{"compound": "monoclinic Sn2Si5GeC2", "space_group": "Cm", "method": "BLYP", "remark": "doubtful: it includes the strain energy of another functional's geometry", "formation energy from the elements [eV per atom]": 0.4}
{"compound": "monoclinic Zn2AlInN2O2", "space_group": "Pc", "method": "mBEEF", "remark": "doubtful: it includes the strain energy of another functional's geometry", "formation energy from the elements [eV per atom]": -1.2}
{"compound": "cubic Cs2NaUCl6", "space_group": "Fm-3m", "method": "OFR2", "formation energy from the elements [eV per atom]": -2.0, "measured": "formation enthalpy = -2200 kJ/mol (298.15 K, solution calorimetry)"}
{"compound": "Hf2TiN2", "space_group": "C2/m", "method": "MS1", "remark": "doubtful: it includes the strain energy of another functional's geometry", "formation energy from the elements [eV per atom]": -1.5}
{"compound": "Ca4MgCo3S8", "space_group": "Fmm2", "method": "PBEsol", "formation energy from the elements [eV per atom]": -1.2}
{"compound": "tetragonal Ti2Pt", "space_group": "I4/mmm", "method": "vdW-DF-cx", "remark": "doubtful: it includes the strain energy of another functional's geometry", "formation energy from the elements [eV per atom]": -0.7}
{"compound": "LaAu2In", "space_group": "P63/mmc", "method": "BEEF-vdW", "remark": "doubtful: it includes the strain energy of another functional's geometry", "formation energy from the elements [eV per atom]": -0.7}
{"compound": "CsRu2AsP", "space_group": "Cmcm", "method": "LAK", "remark": "doubtful: it includes the strain energy of another functional's geometry", "formation energy from the elements [eV per atom]": -0.7}
{"compound": "ilmenite-type MgGeO3", "space_group": "R-3", "method": "r2SCAN", "formation energy from the elements [eV per atom]": -2.4, "measured": "MgGeO3 (phase not stated): formation enthalpy = -1208.3 kJ/mol (298 K)"}
{"compound": "rhombohedral MnPdTe2", "space_group": "R3m", "method": "rVV10", "formation energy from the elements [eV per atom]": -0.2}
{"compound": "hexagonal Ag6SnSb", "space_group": "P-6m2", "method": "r2SCAN+rVV10", "formation energy from the elements [eV per atom]": 0.0}
{"compound": "orthorhombic Ni2Pt2Ag5", "space_group": "Immm", "method": "HSE06", "remark": "doubtful: it includes the strain energy of another functional's geometry", "formation energy from the elements [eV per atom]": 0.0}
{"compound": "monoclinic Hf3Zr2S9Te", "space_group": "Cm", "system": "nanosheet, number of layers: 1", "method": "rev-vdW-DF2", "remark": "doubtful: it includes the strain energy of another functional's geometry", "formation energy from the elements [eV per atom]": -1.6}
{"compound": "rhombohedral LiOsF6", "space_group": "R-3", "method": "mBEEF", "remark": "doubtful: it includes the strain energy of another functional's geometry", "formation energy from the elements [eV per atom]": -2.2}
{"compound": "orthorhombic Y2Cu2Ga", "space_group": "Immm", "method": "r2SCAN", "formation energy from the elements [eV per atom]": -0.4}
{"compound": "rhombohedral Ca3Zn5Ru2O12", "space_group": "R32", "method": "optB88-vdW", "remark": "doubtful: it includes the strain energy of another functional's geometry", "formation energy from the elements [eV per atom]": -1.9}
{"compound": "CdAl4As4Se", "space_group": "R3m", "method": "LAK", "remark": "doubtful: it includes the strain energy of another functional's geometry", "formation energy from the elements [eV per atom]": -0.6}
{"compound": "orthorhombic Ru3Rh2CoAl6", "space_group": "Immm", "method": "LDA", "remark": "doubtful: it includes the strain energy of another functional's geometry", "formation energy from the elements [eV per atom]": -0.8}
{"compound": "rhombohedral LiCrCoIO6", "space_group": "R3", "method": "r2SCAN", "remark": "doubtful: it includes the strain energy of another functional's geometry", "formation energy from the elements [eV per atom]": -1.3}
{"compound": "rhombohedral FeCo2Ni", "space_group": "R3m", "method": "LDA", "remark": "doubtful: it includes the strain energy of another functional's geometry", "formation energy from the elements [eV per atom]": 0.0}
{"compound": "ReO3", "space_group": "P6/mmm", "method": "PBEsol", "formation energy from the elements [eV per atom]": -1.4, "measured": "ReO3 (Pm-3m): formation enthalpy = -146 kcal/mol (large uncertainty, corrected for incomplete combustion, combustion calorimetry)"}
{"compound": "rhombohedral CdAlSbSe", "space_group": "R3m", "method": "HSE06", "formation energy from the elements [eV per atom]": -0.6}
{"compound": "Zn2Hg3SeTe4", "space_group": "C2", "method": "vdW-DF-cx", "remark": "doubtful: it includes the strain energy of another functional's geometry", "formation energy from the elements [eV per atom]": -0.2}
{"compound": "tetragonal CaPt3Si", "space_group": "I4mm", "method": "r2SCAN", "formation energy from the elements [eV per atom]": -1.0}